Nb3AlC2 (P63/mmc) | DFT (r2SCAN) | near-Fermi-level density of states (DOS, window half-width ≈ 0.4 eV) 0.264 states/eV per atom
Bi<sub>2</sub>OS<sub>2</sub> (P4/nmm) | PET-OMat-S+D3(BJ) (machine-learned potential) | K<sub>0</sub> 67 GPa
MnP-type PdSi (Pnma) | DFT (PBE) | average volume per atom 15.0 Å3/atom [experiment: volume 14.51 Å³/atom (diffraction)]
ZnHgSSe (Pmm2), biaxial ε<sub>∥</sub> = -1.5%, (001) plane | MACE-MPA-0 (machine-learned potential) | average volume per atom 24.9 Å3/atom
Ga2Sb3N4As (Imm2) | TPSS (remark: doubtful) | near-Fermi-level density of states (DOS, window half-width ≈ 0.2 eV) 0.242 states/eV per atom
WAsBr, sheet | DFT (r2SCAN) (remark: without LO-TO splitting) | ω<sub>max</sub>(Γ) 280 1/cm
orthorhombic BaHf2O6Sr (Imm2, #44) | DFT (PBE) | lowest ω<sub>opt</sub>(Γ) (< 0 if imaginary) 29.50 1/cm | average electronic part of the relative permittivity 4.505 | n<sub>∞</sub> (orientational average) 2.123
In<sub>2</sub>PAs (R3m) | DFT (PBE) | average volume per atom 28.0 Å3/atom
MgLaScO4 (I4mm) | DFT (PBE) | density 5.130 g cm⁻³ | avg. NN distance r<sub>NN</sub> 1.986 angstrom | a 3.854 angstrom | lattice constant c 11.86 angstrom | average of the 5 shortest interatomic distances from the Sc site 2.334 angstrom
RuCoSi2 (P4/mmm), at 3 GPa | DFT (PBEsol) | near-Fermi-level density of states (DOS, window half-width ≈ 0.2 eV) 0.453 states/eV per atom
ZrGeO<sub>4</sub> (I-4m2), biaxial ε<sub>∥</sub> = +1.5%, (110) plane | HSEsol | calculated direct gap E<sub>g</sub>,dir 5.070 eV
Ag2Sn3 (P-3m1), -3% uniaxial strain along [11-20] | DFT (PBE) (remark: doubtful) | strain energy 2.221 meV/atom
Y<sub>3</sub>AlN<sub>4</sub> (Cmmm), Immm configuration, 42% heteroatomic pairs | SCAN (remark: doubtful: it includes the strain energy of another functional's geometry) | energy relative to the ordered Cmmm structure 0.001 meV/atom
NbTiO<sub>4</sub> (P4/mmm) | WC | near-Fermi-level density of states (DOS, window half-width ≈ 0.2 eV) 0.624 states/eV per atom | spin polarization near E<sub>F</sub> 90.82 % | maximum local spin moment 0.426 μB
Ta<sub>3</sub>Mo<sub>3</sub>N<sub>4</sub> (P4mm), applied [001]–[110] shear of +2.25% | revPBE | near-Fermi-level density of states (DOS, window half-width ≈ 0.2 eV) 0.308 states/eV per atom
MgHgSeTe (R3m) | MACE-MPA-0 (machine-learned potential) | K<sub>0</sub> 37 GPa
PbZnS<sub>2</sub> (P-4m2) | PBE0@PBE | calculated direct gap E<sub>g</sub>,dir 2.894 eV
YFe<sub>4</sub>Al<sub>8</sub> (I4/mmm) | DFT (PBEsol) | a 8.616 angstrom | lattice constant c 4.972 angstrom | density 4.753 g cm⁻³ | avg. NN distance r<sub>NN</sub> 2.560 angstrom | minimum first-shell distance around Al 2.500 angstrom | longest center-to-vertex distance in the Al coordination polyhedron 3.161 angstrom [experiment: a = 8.72, c = 5.04 Å (CeMn4Al8 type (ordered ThMn12), X-ray diffraction)]
HfTa2Nb2N5 (I4mm) | SCAN | calculated band gap 0.00 eV
Li2TaAsO6 (R-3) | DFT (PBEsol) | density 6.301 g cm⁻³ | avg. NN distance r<sub>NN</sub> 1.879 angstrom | a 5.019 angstrom | lattice constant c 13.26 angstrom | average of the 6 shortest interatomic distances from the As site 1.840 angstrom
Al<sub>5</sub>Co<sub>3</sub>Ni<sub>2</sub> (Cmmm) | DFT (PBE) | average volume per atom 11.8 Å3/atom
Sc2YGaAs4 (Pmmm), at 5 GPa | CHGNet 0.3.0 (machine-learned potential) | average volume per atom 20.7 Å3/atom
cubic SrRuO<sub>3</sub> (Pm-3m) | WC (remark: doubtful) | net spin moment 0.29 Bohr magnetons per atom [experiment: SrRuO3 (orthorhombic distorted perovskite (GdFeO3 type), Pnma): saturation moment per atom 0.28 μB (high-field magnetization)]
NbMoN2Br2 (P-6m2), on the lattice of NbMoN2I2 | optB88-vdW | near-Fermi-level density of states (DOS, window half-width ≈ 0.2 eV) 0.894 states/eV per atom